Computed values

HSE06 gives orthorhombic O6 Pb1 V2 (No. 62) a calculated band gap of 3.37 eV. Experiment gives it a band gap of 2.6 eV. r2SCAN gives monoclinic F5 Gd3 O1 S1 (No. 6) a calculated band gap of 3.47 eV. r2SCAN gives tetragonal Fe1 Mn1 Zn1 (No. 107) a calculated band gap of 0.00 eV. HSE06 gives monoclinic Fr2 S3 U1 (No. 12) a calculated band gap of 2.47 eV. HSE06 predicts that rhombohedral I3 Ru1 (No. 148) has a calculated band gap of 0.89 eV. HSE06 gives orthorhombic B1 La3 S6 (No. 36) a calculated band gap of 2.73 eV. r2SCAN predicts that hexagonal Al (No. 189) has a calculated band gap of 0.00 eV. As measured, Al (Fm-3m) has a band gap of 0 eV (a metal, no gap). HSE06 gives monoclinic F4 Fe3 O2 (No. 6) a calculated band gap of 1.49 eV. HSE06 gives CoCrO4·H2O (C2/c) a calculated band gap of 2.78 eV. r2SCAN+U predicts that CoCrO4 (Pnma) has a calculated band gap of 1.57 eV. r2SCAN predicts that monoclinic Ho1 Na3 Sc2 Se6 (No. 12) (remark: 4f levels left out) has a calculated band gap of 1.82 eV. HSE06 gives cubic Ca1 Gd2 O4 (No. 227) a calculated band gap of 5.36 eV. HSE06 gives trigonal O6 Pd2 Zr1 (No. 162) a calculated band gap of 2.81 eV. HSE06 gives monoclinic Br4 Cl2 K2 V1 (No. 12) a calculated band gap of 1.80 eV. r2SCAN+U predicts that CaMn2O4 (Cmcm) has a calculated band gap of 0.31 eV. r2SCAN gives triclinic Ag4 Au2 Ga1 (No. 2) a calculated band gap of 0.00 eV.